L12 AuTi3 by SCAN -> formation energy -0.44 eV/atom
SnPt2S4Se2 in P3m1, [1-100] axis strained uniaxially by -1.5% by rVV10 -> volume 21.4 Å³/atom
Sn2PbSiO8 in C2/m, keeping the Sn2GeSiO8 lattice by HSE06 -> calculated smallest direct gap 3.131 eV
TaW2MoP4 in C2 by SevenNet-0 (machine-learned potential) (remark: without LO-TO splitting) -> highest zone-center phonon 333 cm-1
MgY2Ni2 in Immm, at 1.5 GPa by r2SCAN (remark: without LO-TO splitting) -> highest zone-center phonon 276 cm-1
CsSn4Bi3 in P4/mmm by AM05 -> calculated band gap 0.00 eV
TiSn3S6Te2 in P3m1, -1.5% uniaxial strain along [11-20] by r2SCAN+D3(BJ) (remark: without LO-TO splitting) -> highest zone-center phonon 356 cm-1
CaGaGeH in P3m1 by PBEsol -> volume 16.9 Å³/atom [experimental value: volume = 17.90 Å³/atom (diffraction)]
Cu6SnWSe8 in F-43m by PET-MAD-S 1.6 (machine-learned potential) -> shear modulus (Hill average) 20.60 GPa, Young's modulus (Hill average) 54.55 GPa, elastic constant C11 70.39 GPa, elastic constant C12 42.42 GPa, elastic constant C44 26.70 GPa, Poisson's ratio (Hill average) 0.324
B2 IrAl by vdW-DF2 -> density of states within about 0.2 eV of the Fermi level 0.416 states/eV per atom, mean Fermi velocity 3.029 10⁵ m/s
La2CoNiS6 in R-3 by HSE06 -> formation energy -1.26 eV/atom
Ag2CdGeS2Se2 in Fmm2 by HSE06 -> formation energy -0.42 eV/atom